{"formula": "gamma''-NbNi3", "sg": "I4/mmm", "case": "(001) plane strained biaxially by +1.5%", "measured": "unstrained NbNi3 (I4/mmm): volume 12.14 Å³/atom (diffraction)", "xc": "PBEsol", "V/N [A^3/atom]": 12.1}
{"formula": "NbWMo4", "sg": "Cmmm", "xc": "HSE06", "remark": "without LO-TO splitting", "highest phonon wavenumber at q = 0 (without LO–TO splitting) [cm-1]": 292}
{"formula": "MnCo5Ga4", "sg": "P4/mmm", "xc": "r²SCAN", "remark": "doubtful: the cell isn't fully relaxed", "C13 [GPa]": 139.8, "C33 [GPa]": 283.7, "C44 [GPa]": 125.6, "largest local magnetic moment (spin contribution) [Bohr magnetons]": 3.345, "ν_VRH": 0.282, "isotropic aggregate VP [km/s]": 5.796}
{"formula": "AuBe5-type UNi5", "case": "(111) plane strained biaxially by +1.5%", "xc": "PET-OMat-S (machine-learned potential)", "V/N [A^3/atom]": 13.1}